HSE06 predicts that the (100) face of Sc4TiN4 (I4/m) (t_film = 13.9 Å) has a computed band gap Eg of 0.00 eV.
GGA-PBEsol predicts that the (010) face of CsInBr3 (P-1) (t_film = 15.0 Å) has a computed band gap Eg of 2.73 eV.
PET-MAD-S 1.6 (machine-learned potential) gives ScAgCuIn (F-43m) (remark: without LO-TO splitting) a top zone-centre optical mode of 200 cm-1.
HSE06 gives the (11-20) face of Y2NiAs2 (P63/mmc) (t_film = 8.1 Å) an IP of 3.96 eV.
GGA-PBEsol gives a (110) film of Cs2TlVF6 (about 13 Å thick, with Cl for the outermost F) a total magnetic moment per atom of 0.20 μB per atom.
GGA-PBEsol gives the point defect Cu_Ag (site 1 of 3) in Pt3Ag5 (R-3m) (substitution level 1/20) a substitution energy E_sub of 0.00 eV.
LDA gives the (11-20) face of InAl3PAs3 (P3m1) (t_film = 6.1 Å) an IP of 5.52 eV.
DD-r2SCANH gives a neutral P-on-As antisite (site 3 of 4) in Ga8P3As4Sb (Pm) (32-atom cell) a computed largest energy gap near the Fermi level of 1.179 eV and a computed highest occupied to lowest unoccupied eigenvalue gap of 1.179 eV.
Experiment gives bulk TeO2 (alpha-TeO2 (paratellurite), P41212) a smallest direct gap of 3.79 eV (powder, diffuse reflectance spectroscopy). HSE06 gives the (101) face of α-TeO2 (t_film = 12.2 Å) a computed minimum direct band gap of 3.734 eV.
r²SCAN gives RbCuCl3 (I4/mmm) a ΔHf of -1.38 eV atom⁻¹.
rev-vdW-DF2 predicts that a free-standing 2D crystal of sudovikovite (PtSe2) (2-layer stack) (remark: doubtful) has a thickness t measured between outermost atomic centres of 7.779 Å and a mean spacing of neighbouring layers of 5.141 Å.
GGA-PBEsol predicts that PdNiCu2 (R-3m) has a lowest q = 0 optical phonon frequency ν_opt (minus sign if imaginary) of 79.35 cm-1.
GGA-PBEsol gives the (110) surface of BaPdCuGa2 (P4/nmm) (4.4 Å film) a DOS within ~0.2 eV of EF of 0.425 states/eV per atom.
GGA-PBEsol predicts that the (100) face of TaFeSi (Pnma) (t_film = 12.2 Å) has a DOS within ~0.2 eV of EF of 0.804 states/eV per atom, a spin polarization ratio near the Fermi energy of -8.56 % and a maximum spin magnetic moment on a single atom of 1.143 Bohr magnetons.
SCAN+rVV10 predicts that the (110) face of Pd4CuAl3 (P4/mmm) (t_film = 10.7 Å) (remark: doubtful) has a DOS within ~0.2 eV of EF of 0.305 states/eV per atom.
LDA gives the neutral point defect Nb_i in NiNb2S6 (C2/m) (27-atom cell, chemical potentials of the pure elements) (remark: doubtful: it includes the strain energy of another functional's geometry) a defect formation energy of -1.41 eV.